DFT results

Compound  Space group  Case  Functional  Result  expt.
AsCdGeP  I2<sub>1</sub>2<sub>1</sub>2<sub>1</sub>, #24  (103) surface  r²SCAN  surface energy per unit area 0.70 J m-2  -
HgGaSbTe  Pmn21  -  r2SCAN+rVV10  mass density 6.91 g/cc; decomposition energy (negative if stable) 15 meV atom⁻¹; E<sub>coh</sub> 2.46 eV per atom; DOS at the Fermi level 0.00 per eV per atom  -
Cu<sub>3</sub>O<sub>18</sub>Se<sub>6</sub>Tl<sub>2</sub>  P-1, #2  -  r2SCAN+U  net magnetization 0.00 μB/atom  -
INi<sub>2</sub>O<sub>6</sub>  C2, #5  -  r2SCAN+U  average linear thermal expansion coefficient at 300 K from r2SCAN+U in the full quasi-harmonic approximation 9.2 ppm/K; fraction of the positive contribution to thermal expansion canceled by modes with negative Grüneisen parameters at 300 K (r2SCAN+U) 0.00 %; tensile modulus × squared mean CLTE (300 K, r2SCAN+U) 14.1 J/(m³ K²)  -
cadmium metaniobate  Pbcn, #60  -  r²SCAN  mass density 5.84 g/cc; decomposition energy (negative if stable) -46 meV atom⁻¹; E<sub>coh</sub> 6.05 eV per atom  density 5.93 g/cm³ (single crystal, 290 K)
ordered Ga0.75Al0.25Bi  P-43m  -  HSE06  volume per atom 32.1 Å³/atom  -
beta-Li3PO4  Pmn21  -  r²SCAN  volume per atom 9.6 Å³/atom  volume 9.72 Å³/atom (diffraction)
normal spinel magnesium aluminium oxide  -  -  HSE06  ΔE<sub>f</sub> -3.10 eV per atom  formation enthalpy -2299.3 kJ/mol, or -3.4044 eV/atom (spinel, 298 K)